{"formula": "Ni₄Pd₃", "sg": "#166", "case": "substitutional lithium impurity at the palladium site (Li_Pd) (next to 3 Ni and 9 Pd), 8.33% Li doping", "xc": "PBE", "D(E) averaged from about 0.4 eV below to about 0.4 eV above EF [states/eV per atom]": 1.436, "spin polarisation near the Fermi level [%]": -54.21, "net spin magnetisation per cell [μ_B]": 13.39, "maximum spin magnetic moment on a single atom [μ_B]": 0.804}
{"formula": "WSSe", "sg": "#8", "case": "isolated sheet, 1 layer thick", "xc": "rev-vdW-DF2", "theoretical bandgap [eV]": 1.75, "experimental value": "WSSe (P3m1): optical gap = 1.89 eV (film, 1 layer, 4 K, reflectance contrast and photoluminescence)"}